First-principles data

Crystal  Space group  System  Functional  Remark  Result  expt.
cristobalite-type boron phosphate  I-4, #82  neutral B_{P}, cell size N_atoms = 30  PBE0@PBE  -  computed widest gap near the Fermi level 6.591 eV; computed gap between filled and empty levels 3.408 eV; net spin moment of the cell 2 μB; largest spin moment on one atom 0.285 μB  -
InGaAl2O6  R3, #146  -  HSE06@PBE  -  computed widest gap near the Fermi level 4.924 eV; computed gap between filled and empty levels 4.924 eV  -
InAl5N6  Cm, #8  B_{Al} (site 4 of 5), site fraction 1/10  DFT-PBEsol  -  computed widest gap near the Fermi level 2.481 eV; computed gap between filled and empty levels 2.481 eV  -
TiSiC2  Cm  -  DFT-PBE  -  computed widest gap near the Fermi level 0.869 eV; computed gap between filled and empty levels 0.869 eV  -
NaAgCl2  P4/mmm, #123  S_{Cl} (next to 4 Ag and 2 Na), site fraction 1/16  DFT-PBEsol  -  computed widest gap near the Fermi level 1.287 eV; computed gap between filled and empty levels 0.000 eV  -
cubic strontium zirconate  -  N_{O}, dopant: N, 8.33%  optB88-vdW  -  computed widest gap near the Fermi level 2.811 eV; computed gap between filled and empty levels 0.000 eV  -
In4AlGaP4As2  P2, #3  -  RPBE  -  computed widest gap near the Fermi level 0.853 eV; computed gap between filled and empty levels 0.853 eV  -
InScZnO4  R3m  neutral F interstitial, 28-atom cell  AM05  -  computed widest gap near the Fermi level 1.951 eV; computed gap between filled and empty levels 0.000 eV  -
zirconium oxysulfide  P213, #198  -  HSE06@PBE  -  computed widest gap near the Fermi level 3.742 eV; computed gap between filled and empty levels 3.742 eV  -
silicon  R-3m, #166  ε_biaxial = -2%, strain plane (111)  DFT-r2SCAN  -  computed widest gap near the Fermi level 0.583 eV; computed gap between filled and empty levels 0.583 eV  Si (Fd-3m): band gap = 1.14 eV (undoped)
ordered Ge0.7Si0.3  R3m, #160  -  GFN1-xTB (tight binding)  -  computed widest gap near the Fermi level 0.221 eV; computed gap between filled and empty levels 0.221 eV  -
ordered MgS0.5Se0.5  P-4m2, #115  -  DFT-PBEsol  -  computed widest gap near the Fermi level 2.706 eV; computed gap between filled and empty levels 2.706 eV  -
HfTiO4  P21/m  neutral O vacancy (next to 2 Hf and 1 Ti), 24-atom cell  DFT-r2SCAN  -  computed widest gap near the Fermi level 2.540 eV; computed gap between filled and empty levels 0.864 eV  HfTiO4 (orthorhombic, Pbcn): optical gap = 3.42 eV (nanostructure, nanocrystalline sputtered film, allowed indirect transition, optical transmission)
MgGeP2  Pna21  Si substituting for Ge, 1 in 8  DFT-HSE06  -  computed widest gap near the Fermi level 2.178 eV; computed gap between filled and empty levels 2.178 eV  undoped MgGeP2 (sphalerite, F-43m): band gap = 2.0 eV
zinc-blende Si0.5Ge0.5  -  neutral Si_{Ge}, cell size N_atoms = 32  HSE06@PBE  doubtful: the k-points may have missed a band edge, or a crossing of bands  computed widest gap near the Fermi level 1.157 eV; computed gap between filled and empty levels 1.157 eV  Si0.5Ge0.5 (alloy, amorphous): optical gap = 1.45 eV (film, hydrogenated a-Si,Ge:H, about 50 at.% Ge, glow discharge, Tauc plot)
TlInP2S7  C2, #5  -  DFT-PBE  -  computed widest gap near the Fermi level 1.743 eV; computed gap between filled and empty levels 1.743 eV  -
LuIn2GaO6  R3, #146  neutral In_{Ga}, cell size N_atoms = 40  HSEsol  -  computed widest gap near the Fermi level 3.386 eV; computed gap between filled and empty levels 3.386 eV  -
K4HgPAs  R3m, #160  -  DFT-PBE  -  computed widest gap near the Fermi level 0.934 eV; computed gap between filled and empty levels 0.934 eV  -
cubic cesium silver antimony bromide  -  Te_{Br}, site fraction 1/18  DFT (LDA)  doubtful: the cells may differ in a second way, such as a distortion that only some of them made, so their differences needn't come from the stated change  computed widest gap near the Fermi level 0.471 eV  undoped Cs2AgSbBr6 (double perovskite, Fm-3m): band gap = 1.64 eV (indirect)
Ba2SnTiO6  Amm2, #38  neutral Ti_{Ba}, cell size N_atoms = 30  DFT-PBEsol  doubtful: the moment doesn't fit the electron count, so bands are partly filled on this k-mesh  computed widest gap near the Fermi level 1.889 eV; computed gap between filled and empty levels 0.000 eV  -
TlBiS2  R-3m  neutral S-on-Bi antisite, 28-atom cell  DFT-r2SCAN  -  computed widest gap near the Fermi level 0.745 eV; computed gap between filled and empty levels 0.000 eV  undoped TlBiS2 (R-3m): band gap = 0.4 eV
boron nitride  P3m1, #156  Be_{B} (site 1 of 2), 25% Be doping, +1% biaxial strain in the (0001) plane  DFT-r2SCAN  doubtful: the moment doesn't fit the electron count, so bands are partly filled on this k-mesh  computed widest gap near the Fermi level 2.394 eV; computed gap between filled and empty levels 0.000 eV  undoped BN (h-BN, P63/mmc): band gap = 5.9 eV (approximate)
cubic barium zirconate  -  vanadium-for-Zr substitution, site fraction 1/8  DFT-PBEsol  -  computed widest gap near the Fermi level 1.713 eV; computed gap between filled and empty levels 0.068 eV  undoped BaZrO3 (Pm-3m): band gap = 4.97 eV (powder, 295 K, diffuse reflectance)
scandium aluminate  R3c, #161  neutral V_{O}, cell size N_atoms = 70  PBE0  doubtful  computed widest gap near the Fermi level 3.913 eV  -